First-principles data

With evGW0@r²SCAN, we obtain for tetragonal K4IClBr2 (I-4, tetragonal) ((001) in-plane biaxial strain of +2.25%) a theoretical bandgap energy of 7.2 eV.
Calculations on tetragonal NaLiTeO4 (I-4, tetragonal) with HSE06 (remark: without LO-TO splitting) yield a highest phonon wavenumber at q = 0 (without LO–TO splitting) of 817 1/cm.
Calculations on monoclinic RbTlTeSe4 (Cm, monoclinic) with LDA yield an E_form of -0.4 eV atom⁻¹.
With PBEsol, we obtain for trigonal BaSr2Bi2 (P-3m1, trigonal) (with the lattice vectors of BaSr2Sb2) a mean NN distance of 3.378 Å and a mean distance between the bismuth site and the 8 closest atoms of 3.482 Å.
With DD-r²SCANH, we obtain for rhombohedral CdGa4P4Se (R3m, rhombohedral) (-0.5% [0001] uniaxial strain) a theoretical bandgap energy of 2.3 eV.
Calculations on monoclinic Y3BiS4Se2 (Pm, monoclinic) with r²SCAN+D3(BJ) yield a density of 4.754 g/cm3, a mean NN distance of 2.704 Å, a length of lattice vector a of 7.046 Å, a lattice parameter b of 4.051 Å, a c lattice constant of 9.621 Å and a β angle of the conventional unit cell of 104.3 deg.
With r2SCAN, we obtain for sphalerite ZnSe an orientation-averaged phonon thermal conductivity at room temperature of 19.63 W m-1 K-1 and a κl,avg (300 K, no isotope scattering) of 20.87 W m-1 K-1. As measured, it has a thermal conductivity of 19 W/(m K) (300 K).
With CAM-B3LYP, we obtain for rhombohedral CdAlSbSe (R3m, rhombohedral) ((0001) in-plane biaxial strain of -1%) a lowest ω_opt(Γ) (< 0 if imaginary) of 51.62 1/cm.
With PBEsol, we obtain for monoclinic MgCd2SeSTe (Cm, monoclinic) ((001) in-plane biaxial strain of +3%) an average volume per atom of 29 Å^3/atom.
Calculations on monoclinic LaSeO3Cl (P21/m, monoclinic) with PBEsol yield an E_form of -2.1 eV atom⁻¹.
Calculations on rhombohedral SrNiAuCd (R3m, rhombohedral) with PBEsol+DMFT yield a largest long-lived d-shell local moment in the paramagnetic state of 0.109 μB, a maximum instantaneous local moment of a d shell of 0.898 μB and a quasiparticle mass renormalisation of 1.275.
Calculations on trigonal TiPtS2Se2 (P-3m1, trigonal) (P = 3 GPa) with HSE06+D3(BJ) (remark: without LO-TO splitting) yield a highest phonon wavenumber at q = 0 (without LO–TO splitting) of 370 1/cm.
Calculations on orthorhombic BaCa3O4 (Cmmm, orthorhombic) with MACE-MPA-0 (machine-learned potential) yield an average volume per atom of 16 Å^3/atom.
Calculations on cubic PbZrF6 (Fm-3m, cubic) with PET-MAD-S 1.6 (machine-learned potential) yield an average volume per atom of 23 Å^3/atom.
Calculations on tetragonal YZr2Ni2 (I4/mmm, tetragonal) (with the lattice vectors of YTa2Ni2) with PBEsol yield a D(E) averaged from about 0.2 eV below to about 0.2 eV above EF of 1.257 states/eV per atom.
With SevenNet-0 (machine-learned potential), we obtain for hexagonal Pd6GeSi2 (P-62m, hexagonal) (remark: doubtful: it relaxed to a cell whose proportions differ from the given one's by over 8%) a Hill-averaged shear modulus GH of 21.04 GPa, a polycrystalline Young's modulus (Hill) of 60.42 GPa, a c11 of 192.2 GPa, a c12 of 165.8 GPa, a c13 of 140.9 GPa and a c33 of 162.3 GPa.
Calculations on monoclinic ScAlN2 (C2/m, monoclinic) (+2% [100] uniaxial strain) with PBEsol yield an average volume per atom of 10 Å^3/atom.
With PBEsol, we obtain for monoclinic CaMg3SnN4 (Cm, monoclinic) a Hill-averaged shear modulus GH of 50.06 GPa, a polycrystalline Young's modulus (Hill) of 129.4 GPa, a Poisson's ratio νH in the Hill approximation of 0.292, a polycrystalline longitudinal elastic wave velocity vl of 6.642 km s⁻¹ and an aggregate shear-wave velocity VS of 3.600 km s⁻¹.
With r2SCAN, we obtain for Cs2SrCaBr6 (Fm-3m) an average volume per atom of 40 Å^3/atom.
Calculations on orthorhombic Y2ScN3 (Immm, orthorhombic) with HSE06 yield a theoretical bandgap energy of 1.0 eV.
Calculations on A-La2O3 (+0.75% [1-100] uniaxial strain) with PBEsol yield a strain energy Es of 0.242 meV/atom and a uniaxial stress (tension positive) of 0.675 GPa.
With PBEsol, we obtain for orthorhombic Mn2OsSi (Pmmm, orthorhombic) (remark: doubtful) a lowest ω_opt(Γ) (< 0 if imaginary) of 123.8 1/cm.
With r2SCAN, we obtain for rhombohedral TlAlPAs (R3m, rhombohedral) (remark: without LO-TO splitting) a highest phonon wavenumber at q = 0 (without LO–TO splitting) of 431 1/cm.
With HSE06+D3(BJ), we obtain for hexagonal WSnS4 (P-6m2, hexagonal) (remark: without LO-TO splitting) a highest phonon wavenumber at q = 0 (without LO–TO splitting) of 430 1/cm.
Calculations on tetragonal Ta2Ni4Al3Ga3 (I4/mmm, tetragonal) with PBEsol yield an E_form of -0.4 eV atom⁻¹.
Calculations on orthorhombic BaAsF (Cmcm, orthorhombic) ((001) in-plane biaxial strain of -1%) with SG4 yield a strain energy Es of 1.820 meV/atom and an average of the two in-plane principal stresses (tension taken as positive) of -1.073 GPa.
With PBEsol, we obtain for triclinic Zn3CdSSe2Te (P1, triclinic) (+0.8% [001] uniaxial strain) a theoretical minimum vertical band gap of 0.927 eV.
Calculations on rhombohedral CaCd2ZnTe4 (R3m, rhombohedral) with HSE06 yield a theoretical minimum vertical band gap of 1.702 eV.
With r2SCAN, we obtain for rhombohedral perovskite LaCuO3 (uniaxial strain ∥ [11-20]: +2.4%, transverse dimensions constant) a mean NN distance of 2.061 Å, a shortest La–neighbor distance in the first coordination shell of 2.473 Å and a d_max from La to its first coordination shell of 2.788 Å.
Calculations on Fr3CsBr4Cl4 (Amm2) with r2SCAN yield a Hill-averaged shear modulus GH of 4.65 GPa, a polycrystalline Young's modulus (Hill) of 11.94 GPa, a highest Γ-point phonon frequency of the simulation cell of 235.7 1/cm, an enthalpy of mixing ΔH_mix from the C2/m end members FrBrCl and CsBrCl of 0.605 meV/atom, a Poisson's ratio νH in the Hill approximation of 0.283 and a polycrystalline longitudinal elastic wave velocity vl of 1.956 km s⁻¹.
Calculations on hexagonal GaP (uniaxial strain ∥ [11-20]: +1.6%, transverse dimensions constant) with r2SCAN yield a mean NN distance of 2.365 Å, a shortest P–neighbor distance in the first coordination shell of 2.365 Å and a d_max from P to its first coordination shell of 2.375 Å.
Calculations on cubic SrGa2O4 (Fd-3m, cubic) (with the lattice vectors of SrSc2O4) with HISS yield a theoretical bandgap energy of 3.9 eV. In the lab, unstrained SrGa2O4 (phase not stated) shows an optical gap of 4.7 eV (optical absorption).